Simulation summary

Formula	Space group	System	expt.	Theory	Remark	Result
orthorhombic ZnHg2SeTe2	Imm2	(100)-oriented surface, 4.4 Å film	-	HSEsol	-	CBM depth below vacuum 3.60 eV
tetragonal CuO	P42/mmc	-	-	PBE	-	electronic density of states near the Fermi level (within about 0.4 eV) 0.585 states/eV per atom
rhombohedral ordered Na0.75Li0.25I	R-3m	(10-10)-oriented surface, 6.5 Å film	-	PBE	-	IP 4.37 eV
CSi2	Imm2	-	-	r²SCAN	-	electronic density of states near the Fermi level (within about 0.2 eV) 0.132 states/eV per atom
orthorhombic Nb2TaN3	Amm2	-	-	PBE	-	cell parameter a 2.888 angstrom; lattice parameter b 2.958 angstrom; cell parameter along the c axis 15.37 angstrom; density ρ 10.34 g/cc; mean distance to the closest neighbouring atom 2.228 angstrom; minimum distance between any two atoms 2.217 angstrom
grossite Al4CaO7	-	-	formation enthalpy -4004 kJ/mol (298 K)	WC	doubtful: it includes the strain energy of another functional's geometry	formation enthalpy -3.07 eV per atom
orthorhombic BiAlGaAs	I212121	-	-	PBE	doubtful: it includes the strain energy of another functional's geometry	mixing enthalpy with respect to P-4m2 GaAlBi2 and P-4m2 GaAlAs2 30.85 meV per atom
orthorhombic ordered InBr0.5I0.5	Amm2	Se_Br, 1 in 6	-	PBE	-	cell parameter a 4.644 angstrom; lattice parameter b 4.850 angstrom; cell parameter along the c axis 12.72 angstrom; average distance from the dopant atom to the nearest neighboring atom 2.785 angstrom; per-atom volume change ΔV/V0 -3.059 %
CdI2-type FeBr2	-	Sb_Fe, 25% Sb	-	rev-vdW-DF2	-	electronic density of states near the Fermi level (within about 0.4 eV) 0.755 states/eV per atom; spin polarization near the Fermi level -99.76 %; net magnetic moment of the simulation cell (spin only) 11 μB; highest spin moment of any atom 3.278 μB
trigonal TiS2	P-3m1	ultrathin sheet, 4 layers	-	LDA	-	E_vac − EF 6.09 eV
InGaAl4P6	C222	-	-	PBEsol	-	density ρ 3.132 g/cc; mean distance to the closest neighbouring atom 2.378 angstrom; cell parameter a 5.538 angstrom; lattice parameter b 16.54 angstrom; cell parameter along the c axis 5.538 angstrom; mean interatomic distance between gallium and its 4 nearest neighbouring atoms 2.359 angstrom
NiSi2	Fm-3m	-	-	LDA (VWN)	-	electronic density of states near the Fermi level (within about 0.2 eV) 0.303 states/eV per atom; mean carrier speed at the Fermi energy 6.996 10⁵ m/s
trigonal WTiC	P3m1	(11-20)-oriented surface, 4.5 Å film	-	LDA	doubtful: it includes the strain energy of another functional's geometry	E_surf 3.74 J/m²
lautite (CuAsS)	-	(001)-oriented surface, 10.7 Å film	-	LDA	doubtful: it includes the strain energy of another functional's geometry	E_surf 1.23 J/m²
hcp Pt	-	(11-20)-oriented surface, 8.3 Å film	Pt (Fm-3m): mean surface energy 2.28 J/m² (solid at melting point)	PW91	doubtful: it includes the strain energy of another functional's geometry	E_surf 1.94 J/m²
rhombohedral ordered Sc0.5In0.5N	R-3m	Vac_N^{0} (next to 3 In and 3 Sc), 32-atom cell, from the pure elements	-	LDA	doubtful: it includes the strain energy of another functional's geometry	defect formation enthalpy ΔHf 2.81 eV
TaNbCP	P-6m2	(11-20) surface, 8.1 Å film	-	PBE	doubtful: the cells may differ in a second way, such as a distortion that only some of them made, so their differences needn't come from the stated change	E_surf 0.16 J/m²
hexagonal PtLi2	P6/mmm	-	volume 13.46 Å³/atom (diffraction)	PET-MAD-S 1.6 (machine-learned potential)	-	average volume per atom 13.3 Å³/atom
In6TeS5	-	ultrathin sheet	-	PBEsol	doubtful	CBM depth below vacuum 4.45 eV
Ge5Si7	Cm	Ga substituting for Si (site 1 of 7), 14.3% Ga	-	PBEsol	-	cell parameter a 20.50 angstrom; lattice parameter b 3.905 angstrom; cell parameter along the c axis 6.815 angstrom; mean dopant–neighbour distance over the 4 closest atoms 2.445 angstrom; per-atom volume change ΔV/V0 1.242 %
cubic AlCoMn2	F-43m	Al_Co^{0}, 32-atom cell	-	PBE	doubtful: the moment doesn't fit the electron count, so bands are partly filled on this k-mesh	net magnetic moment of the simulation cell (spin only) 53.69 μB; highest spin moment of any atom 3.039 μB
CsFe2As2	I4/mmm	(101) surface, 3.6 Å film	-	PBEsol	-	electronic density of states near the Fermi level (within about 0.2 eV) 0.699 states/eV per atom; spin polarization near the Fermi level -68.88 %; highest spin moment of any atom 2.106 μB
alpha-GeTe	R3m	(11-20)-oriented surface, 6.2 Å film	-	SCAN	-	IP 4.91 eV
TiP-type HfP	P63/mmc	neutral P-on-Hf antisite, 32-atom cell	-	r²SCAN	-	average outward displacement of the defect's nearest neighbors -0.041 angstrom; maximum host-atom displacement 0.098 angstrom